Calculated properties

With DFT-r2SCAN, we obtain for TaTiWMo (space group Pmmn) (+1.5% uniaxial strain along [100]) a first-shell Ta bond distance (max.) of 2.807 Å and a mean lateral strain ε_lat of -0.511 %.
With DFT-PBE, we obtain for In2GaAlS6 (space group Cm) an average electron effective mass of 0.17 m_0.
Calculations on ZnSiN2 (space group R3m) with PBE+D4 yield an average electron effective mass of 0.27 m_0.
With HSE06@PBE, we obtain for PbAl2HfO6 (space group I-42m) (at 20 GPa) a theoretical band gap Eg of 3.16 eV.
With DFT-r2SCAN, we obtain for a freestanding sheet of Mo2S3Te a theoretical smallest valence-to-conduction band gap at the same k-point of 1.572 eV.
Calculations on SnSi4C5 (space group Imm2) (+0.5% biaxial strain in the (001) plane) with HSE06@PBE yield a theoretical band gap Eg of 1.79 eV.
With revPBE, we obtain for a freestanding sheet of NbSe2 an electronic density of states near the Fermi level (within about 0.2 eV) of 0.921 states/eV per atom.
Calculations on Sr3Ti4V2O15 (space group P1) with DFT-r2SCAN yield a net magnetization of 0.08 μ_B/atom.
With PET-MAD-S 1.6 (machine-learned potential), we obtain for Ni2SSe (space group P-6m2) (at 4.5 GPa) a lowest zone-center optical phonon frequency (negative if imaginary) of 108.2 1/cm.
With PET-MAD-S 1.6 (machine-learned potential), we obtain for BaCdBiF (space group P4/nmm) (-1% uniaxial strain along [001]) a V/N of 26.9 Å^3/atom.
Calculations on diamond cubic Sn with DFT-r2SCAN yield a V/N of 35.4 Å^3/atom. Measurements on it find a volume of 34.19 Å³/atom (diffraction).
Calculations on Al3PAs2 (space group P3m1) with DFT-PBE yield a V/N of 22.7 Å^3/atom.